Calculated properties

formula  symmetry  functional  remark  result  measured
RhSi  Pnma  r2SCAN meta-GGA  -  enthalpy of formation -0.8 eV per atom  RhSi (P213): formation enthalpy = -122.17 kJ/mol
tantalum monocarbide  Fm-3m  r2SCAN meta-GGA  -  enthalpy of formation -0.7 eV per atom  formation enthalpy = -142 kJ/mol (298 K)
fluorite-type scandium dihydride  -  optB88-vdW//rev-vdW-DF2  not checked against measurements  enthalpy of formation -0.7 eV per atom  formation enthalpy = -48 kcal/mol (from dissociation pressures)
C54-titanium disilicide  -  rev-vdW-DF2 in VASP  -  enthalpy of formation -0.6 eV per atom  formation enthalpy = -42.9 kcal/mol (298 K)
Magnéli phase Ti6O11  P-1  optB88-vdW//rev-vdW-DF2  not checked against measurements; has imaginary modes; open d shells are described poorly without a U  enthalpy of formation -3.3 eV per atom  formation enthalpy = -5248.1 kJ/mol (298 K)
tetragonal Ni12P5  -  r2SCAN+rVV10//rev-vdW-DF2  not checked against measurements; has imaginary modes  enthalpy of formation (from solid Ni and black phosphorus) -0.5 eV per atom  -
IrF4  Fdd2  r2SCAN+rVV10//rev-vdW-DF2  not checked against measurements; open d shells are described poorly without a U  enthalpy of formation -1.6 eV per atom  -
ZrSi2  Cmcm  RPBE on rescaled r2SCAN geometries  -  enthalpy of formation -0.6 eV per atom  formation enthalpy = -159 kJ/mol, or -0.549 eV/atom (C49, 298 K)
niobium pentabromide  Pnma  r2SCAN+rVV10//rev-vdW-DF2  not checked against measurements  enthalpy of formation (from solid Nb and Br₂ gas) -1.3 eV per atom  -
trigonal V6C5  -  rev-vdW-DF2  not checked against measurements  enthalpy of formation -0.6 eV per atom  -
hafnium tetrachloride  P2/c  rev-vdW-DF2  not checked against measurements; has imaginary modes  enthalpy of formation -2.0 eV per atom  formation enthalpy = -237 kcal/mol (298 K)
CrB-type nickel monoboride  -  rev-vdW-DF2  not checked against measurements  enthalpy of formation -0.2 eV per atom  formation enthalpy = -46 kJ/mol (quoted from thermochemical reference data)
ZrP2  Pnma  optB88-vdW//rev-vdW-DF2  not checked against measurements  enthalpy of formation (from solid Zr and black phosphorus) -1.0 eV per atom  -
V4P3  Cmcm  RPBE//rev-vdW-DF2  not checked against measurements  enthalpy of formation (from solid V and black phosphorus) -0.8 eV per atom  -
θ-copper dialuminide  -  rev-vdW-DF2  -  enthalpy of formation -0.2 eV per atom  formation enthalpy = -9.75 kcal/mol (298 K)
ε-ZrH2  I4/mmm  r2SCAN+rVV10//rev-vdW-DF2  not checked against measurements  enthalpy of formation -0.7 eV per atom  formation enthalpy = -40.4 kcal/mol (single crystal, 298.15 K)
α-aluminium fluoride  R-3c  rev-vdW-DF2  not checked against measurements  enthalpy of formation -3.7 eV per atom  formation enthalpy = -1498.7 kJ/mol (298 K)
TiB2  P6/mmm  r2SCAN meta-GGA  -  enthalpy of formation -1.1 eV per atom  formation enthalpy = -323.6 kJ/mol (298 K, oxygen bomb calorimetry)